crystal, symmetry, system, functional, remark, result, expt.
ErFeO3 orthoferrite, -, -, r2SCAN+U, -, mean atomic volume 11.1 A^3/atom, volume 11.15 Å³/atom (diffraction)
chalcopyrite SnMgP2, -, -, r2SCAN, -, E_f -0.41 eV atom⁻¹, -
Hf-Be-Ga compound Hf2Be3Ga, R-3m, spin-unpolarized, r2SCAN, -, mean atomic volume 13.7 A^3/atom, -
AgH3SO5, P1, -, r2SCAN, -, net magnetic moment μ 0.00 μ_B/atom, -
Nd3Au3Sb4, I-43d, -, r2SCAN+rVV10, 4f levels left out, calculated bandgap energy 0.71 eV, -
Th3MnAl3Ge2, P-62m, -, PBE, -, mean atomic volume 21.4 A^3/atom, -
lanthanum copper phosphide (LaCu5P3), Cmcm, -, r2SCAN, -, calculated density 6.79 g/cm3; signed distance to the hull of all other phases (positive above) -5 meV per atom; atomization energy per atom 4.24 eV atom⁻¹; D(EF) 0.25 per eV per atom, -
vanadium chromium hydride (VCrH4), R-3m, -, r2SCAN, -, E_f -0.17 eV atom⁻¹, -
Ba2GeH4, Fmm2, -, HSE06, -, E_f -0.45 eV atom⁻¹, -
Mg2CdSb2, Cm, -, r2SCAN+rVV10, -, E_f -0.30 eV atom⁻¹, -
Ti-Mn-Ga-Sn compound TiMn4Ga2Sn, I4/mmm, -, r2SCAN+rVV10, -, net magnetic moment μ 1.51 μ_B/atom, -
AlNaGe2As4, I-4, -, r2SCAN, -, mean atomic volume 24.6 A^3/atom, -